First-principles data

## Ba2FeTaO6 (P4/mmm, No. 123), in the Ba2ScTaO6 lattice
DFT (PBEsol) results
magnetic moment: 0.42 μB/atom

## MnSe (P63/mmc, No. 194), -0.5% uniaxial strain parallel to [0001]
DFT (PBEsol) results
magnetic moment: 0.00 μB/atom

## TiV3O6 (R3), +1% biaxial strain in the (0001) plane, other dimensions held
DFT (PBEsol) results
magnetic moment: 0.12 μB/atom

## Cs2CuF6 (Fm-3m, No. 225), -2% uniaxial strain parallel to [111]
vdW-DF-cx results
magnetic moment: 0.00 μB/atom

## BiMnO3 (R3, No. 146)
DFT (PBEsol) results
remark: not the ground state; doubtful: the cells may differ in a second way, such as a distortion that only some of them made, so their differences needn't come from the stated change
magnetic moment: 0.20 μB/atom
measured: BiMnO3 (monoclinic distorted perovskite, C2/c): saturation moment per atom 0.72 μB (ceramic, 5 K, magnetometry)

## MgMn2SbBi (P3m1, No. 156)
DFT-LDA results
magnetic moment: 0.10 μB/atom

## CuF2 (P42/mnm), -1.2% biaxial strain in the (001) plane
DFT (PBEsol) results
magnetic moment: 0.33 μB/atom

## FePd (R-3m, No. 166), pressurized to 1.5 GPa
DFT (PBEsol) results
magnetic moment: 1.58 μB/atom
measured: FePd (disordered fcc, Fm-3m) at ambient pressure: saturation moment per atom 1.5 μB (298 K, atomically disordered)